Q: What does DFT (PBEsol) give for Sr4Zn (I4/mmm)?
A: The lattice parameter along the a axis is 3.966 Å, the cell length c is 26.59 Å, the ρ is 3.303 g/cm^3 and the average nearest-neighbor distance is 3.595 Å.

Task: estimate the r2SCAN meta-GGA result for Ga2GeS (I-42d).
Answer: lattice parameter along the a axis 5.582 Å, cell length c 11.33 Å, ρ 4.593 g/cm^3 and average nearest-neighbor distance 2.420 Å

Task: estimate the r2SCAN meta-GGA result for TaYAs (I4/mmm, tetragonal).
Answer: lattice parameter along the a axis 3.994 Å, cell length c 15.36 Å, ρ 9.349 g/cm^3, average nearest-neighbor distance 2.831 Å and avg. distance from Ta to its 8 NNs 2.805 Å

Task: estimate the HSE06 hybrid DFT result for TaLuO$_{4}$ (P2/c, monoclinic) (+2.4% uniaxial strain along [010]).
Answer: lattice parameter along the a axis 4.976 Å, unit-cell parameter b 5.814 Å, cell length c 5.214 Å, ρ 9.259 g/cm^3, average nearest-neighbor distance 1.968 Å and minimum first-shell distance around Lu 2.193 Å
Experiment gives TaLuO4 (M'-type fergusonite, P2/a, P2/c) a = 5.237, b = 5.424, c = 5.058 Å (ceramic, P2/a setting, powder XRD, on the paper's own axes). Experiment gives unstrained TaLuO4 (phase not stated) a density of 9.75 g/cm³.

Q: What does r2SCAN meta-GGA give for Nb2NiSi2 (Immm)?
A: The lattice parameter along the a axis is 3.627 Å, the unit-cell parameter b is 5.038 Å, the cell length c is 7.734 Å, the ρ is 7.066 g/cm^3 and the average nearest-neighbor distance is 2.415 Å.

Q: What does HSE06 hybrid DFT give for ordered Hg$_{0.2}$Zn$_{0.8}$S$_{0.4}$Se$_{0.6}$ (R3m, rhombohedral)?
A: The lattice parameter along the a axis is 4.020 Å, the cell length c is 49.34 Å, the ρ is 5.504 g/cm^3 and the average nearest-neighbor distance is 2.421 Å.

Q: What does r2SCAN meta-GGA give for Li7TaO6 (R3)?
A: The lattice parameter along the a axis is 5.516 Å, the cell length c is 14.57 Å, the ρ is 4.222 g/cm^3, the average nearest-neighbor distance is 1.916 Å, the minimum first-shell distance around O is 1.855 Å and the maximum first-shell O–neighbour separation r$_{max}$ is 2.071 Å.

Q: What does r2SCAN meta-GGA give for zinc-blende BeSe (F-43m)?
A: The lattice parameter along the a axis is 5.167 Å, the ρ is 4.236 g/cm^3, the average nearest-neighbor distance is 2.237 Å and the avg. distance from Be to its 4 NNs is 2.237 Å.
When it is measured, a = 5.14 Å (cF8) and the density is 4.315 g/cm³ (sphalerite).